We ran r2SCAN meta-GGA on a Ge-on-Al substitution (next to 2 Co, 2 Ni and 4 Pt) in CoPt3Ni2Al6 (space group C2/m, #12) (1 in 12) (remark: not the ground state) and found that its lattice constant a is 7.264 Å, its lattice constant b is 12.70 Å, its lattice constant c is 4.239 Å, its mean distance from the doped site to its 8 nearest neighbours is 2.565 Å and its change in volume per atom is 0.459 %. We ran HSE06 hybrid DFT on CaCu2O4 (space group Pmna, #53) and found that its lattice constant a is 5.253 Å, its lattice constant b is 3.991 Å and its lattice constant c is 8.213 Å. When Al substituting for Pb in Ag5Pb2O6 (space group P-31m) (1 in 4) is calculated with r2SCAN meta-GGA, the lattice constant a is 5.787 Å, the lattice constant c is 6.403 Å, the mean distance from the doped site to its 6 nearest neighbours is 1.969 Å and the change in volume per atom is -6.596 %. We ran r²SCAN+rVV10 on Sn5O6 (space group P21/c) and found that its lattice constant a is 13.54 Å, its lattice constant b is 4.845 Å, its lattice constant c is 5.772 Å and its β of the conventional cell is 91.94 °. We ran HSE06 hybrid DFT on KSnF3 (space group R-3) and found that its lattice constant a is 6.755 Å and its lattice constant c is 15.57 Å. We ran r2SCAN meta-GGA on PtNi2CuAl4 (space group P4mm, #99) and found that its lattice constant a is 2.951 Å and its lattice constant c is 11.66 Å. When ZrNb3N4 (space group P-6m2, #187) is calculated with r2SCAN meta-GGA, the lattice constant a is 3.013 Å, the lattice constant c is 11.15 Å, the density is 8.068 g/cm³, the mean distance to the nearest neighbour is 2.213 Å and the shortest distance between two atoms is 2.190 Å. We ran r2SCAN meta-GGA on CuTeSe (space group P213, #198) and found that its lattice constant a is 6.396 Å, its density is 6.856 g/cm³, its mean distance to the nearest neighbour is 2.571 Å and its shortest distance between two atoms is 2.546 Å. When BaPdZnAl (space group R3m) is calculated with r2SCAN meta-GGA, the lattice constant a is 4.386 Å, the lattice constant c is 17.92 Å, the density is 5.609 g/cm³, the mean distance to the nearest neighbour is 2.775 Å and the shortest distance between two atoms is 2.551 Å. When Hf3Zr3MnSn2 (space group P-62m, #189) is calculated with r2SCAN meta-GGA, the lattice constant a is 7.906 Å and the lattice constant c is 3.517 Å. We ran r2SCAN meta-GGA on VAuNi4 (space group F-43m, #216) and found that its lattice constant a is 6.590 Å, its density is 11.21 g/cm³, its mean distance to the nearest neighbour is 2.458 Å and its mean distance from Au to its 16 nearest neighbours is 2.763 Å. We ran GGA-PBEsol on a Mn-on-Ti substitution (site 1 of 2) in TaTi3C4 (space group Cmmm, #65) (1 in 12) and found that its lattice constant a is 6.099 Å, its lattice constant b is 8.637 Å, its lattice constant c is 3.060 Å, its mean distance from the doped site to its 6 nearest neighbours is 2.114 Å and its change in volume per atom is -1.017 %. We ran r2SCAN meta-GGA on a Mn-on-Pt substitution in L10 CoPt (space group P4/mmm, #123) (1 in 16) and found that its lattice constant a is 2.670 Å, its lattice constant c is 3.734 Å, its mean distance from the doped site to its 12 nearest neighbours is 2.644 Å and its change in volume per atom is -0.270 %. We ran r2SCAN meta-GGA on Ag2GeTe3 (space group Cm) and found that its lattice constant a is 7.773 Å, its lattice constant b is 13.22 Å, its lattice constant c is 4.471 Å, its density is 5.929 g/cm³, its mean distance to the nearest neighbour is 2.666 Å and its mean distance from Ge to its 4 nearest neighbours is 2.662 Å. When a Pb-on-Sn substitution (site 3 of 3) in Sn3Ge2Si7 (space group P3m1, #156) (1 in 9) is calculated with r2SCAN meta-GGA, the lattice constant a is 4.080 Å, the lattice constant c is 20.05 Å, the mean distance from the doped site to its 4 nearest neighbours is 2.607 Å and the change in volume per atom is 0.444 %. When a Li-on-Ni substitution (next to 4 Cu, 1 Sb and 3 Sn) in Ni6Cu3Sn2Sb (space group P-3m1, #164) (1 in 24) is calculated with r2SCAN meta-GGA, the lattice constant a is 4.192 Å, the lattice constant c is 10.26 Å, the mean distance from the doped site to its 8 nearest neighbours is 2.595 Å and the change in volume per atom is 0.370 %. When a Rh-on-Co substitution in B2 CoFe (space group Pm-3m, #221) (1 in 16) is calculated with r2SCAN meta-GGA, the lattice constant a is 2.847 Å, the mean distance from the doped site to its 8 nearest neighbours is 2.516 Å and the change in volume per atom is 1.273 %. We ran GGA-PBEsol on Mo substituting for Pt in CoPt3 (space group Pm-3m) (1 in 24) and found that its lattice constant a is 3.827 Å, its mean distance from the doped site to its 12 nearest neighbours is 2.673 Å and its change in volume per atom is -0.225 %. We ran r2SCAN meta-GGA on an Al-on-Sc substitution (4-fold site) in Sc2ZnO4 (space group R3m, #160) (1 in 8) and found that its lattice constant a is 6.180 Å, its lattice constant c is 14.65 Å, its mean distance from the doped site to its 4 nearest neighbours is 1.833 Å and its change in volume per atom is -2.638 %. When Rh5Si3 (space group Pbam) is calculated with r2SCAN meta-GGA, the lattice constant a is 5.346 Å, the lattice constant b is 10.22 Å, the lattice constant c is 3.868 Å, the density is 9.411 g/cm³, the mean distance to the nearest neighbour is 2.364 Å and the mean distance from Si to its 6 nearest neighbours is 2.427 Å. Measurements on it find a = 5.32, b = 10.13, c = 3.9 Å (X-ray diffraction, on the paper's own axes) and a density of 9.562 g/cm³ (X-ray). When a S-on-P substitution (9-fold site) in TiIrP (space group P31m, #157) (1 in 9) is calculated with r2SCAN meta-GGA, the lattice constant a is 6.215 Å, the lattice constant c is 3.793 Å, the mean distance from the doped site to its 9 nearest neighbours is 2.526 Å and the change in volume per atom is 0.806 %. We ran r2SCAN meta-GGA on a Ti-on-Zr substitution (site 1 of 2) in Zr3Ta4C7 (space group C2/m, #12) (1 in 9) and found that its lattice constant a is 5.567 Å, its lattice constant b is 3.214 Å, its lattice constant c is 18.48 Å, its mean distance from the doped site to its 6 nearest neighbours is 2.264 Å and its change in volume per atom is -0.982 %. When a Zr-on-Ta substitution in 2H-tantalum(IV) selenide (space group P63/mmc, #194) (12.5% Zr) is calculated with r²SCAN+D3(BJ), the lattice constant a is 3.477 Å, the lattice constant c is 12.99 Å, the mean distance from the doped site to its 6 nearest neighbours is 2.663 Å and the change in volume per atom is 1.855 %. When an Au-on-Hg substitution (7-fold site) in CsHg (space group P-1, #2) (1 in 16) is calculated with r2SCAN meta-GGA, the lattice constant a is 7.269 Å, the lattice constant b is 7.535 Å, the lattice constant c is 7.658 Å, the mean distance from the doped site to its 2 nearest neighbours is 2.928 Å and the change in volume per atom is -1.640 %. When Al4As3Sb (space group I-42m) is calculated with r2SCAN meta-GGA, the lattice constant a is 5.805 Å and the lattice constant c is 11.59 Å. When Cd4Zn4Se7Te (space group P3m1) is calculated with r2SCAN meta-GGA, the lattice constant a is 4.188 Å and the lattice constant c is 27.85 Å. We ran GGA-PBEsol on a (010) thin film of Ni3AsS (about 13 Å thick (on the ordered crystal's own axes)) and found that its lattice constant a is 3.639 Å, its lattice constant b is 5.746 Å, its mean distance to the nearest neighbour is 2.188 Å and its height between the outermost atoms is 11.22 Å. We ran r2SCAN meta-GGA on a Si-on-C substitution (site 2 of 2) in Hf4GaC3 (space group P63/mmc, #194) (1 in 18) and found that its lattice constant a is 3.320 Å, its lattice constant c is 24.56 Å, its mean distance from the doped site to its 6 nearest neighbours is 2.492 Å and its change in volume per atom is 1.846 %. When GeSe2 (space group I-42d) is calculated with r2SCAN meta-GGA, the lattice constant a is 5.959 Å and the lattice constant c is 9.535 Å. When GeSe2 (I-42d) is measured, a = 5.731, c = 9.691 Å (powder X-ray diffraction). When Pb5SnTe6 (space group P2/m) is calculated with r2SCAN meta-GGA, the lattice constant a is 7.973 Å, the lattice constant b is 4.601 Å and the lattice constant c is 11.27 Å. When Mg2HgZn5S8 (space group P3m1, #156) is calculated with r2SCAN meta-GGA, the lattice constant a is 3.891 Å and the lattice constant c is 25.70 Å. We ran r2SCAN meta-GGA on an Al-on-In substitution (site 2 of 2) in ordered In0.75Ga0.25As (space group Pmm2, #25) (1 in 12) and found that its lattice constant a is 4.214 Å, its lattice constant b is 8.438 Å, its lattice constant c is 5.982 Å, its mean distance from the doped site to its 4 nearest neighbours is 2.482 Å and its change in volume per atom is -1.390 %.